DFT results

* rhombohedral ordered In₀.₅Ga₀.₂₅Al₀.₂₅P in R3m, No. 160: SevenNet-0+D3(BJ) (machine-learned potential) formation energy -0.31 eV per atom
* tetragonal niobium phosphide in I4₁md, No. 109, -2.4% biaxial strain parallel to (100): PBEsol calculated band gap 0.00 eV [lab value: unstrained NbP (I41md): band gap = 0 eV (a metal, no gap)]
* kesterite CZTSe in I4̄, No. 82, +2.4% (001) biaxial strain, out-of-plane dimension fixed: PBEsol mean distance to the nearest neighbour 2.463 Å, shortest distance from Sn to its first shell of neighbours 2.620 Å, longest distance from Sn to its first shell of neighbours 2.620 Å
* cubic Mg₄PbSiO₈ in F4̄3m, No. 216, +1% biaxial strain parallel to (111): MACE-MPA-0 (machine-learned potential) volume 11.3 Å³ per atom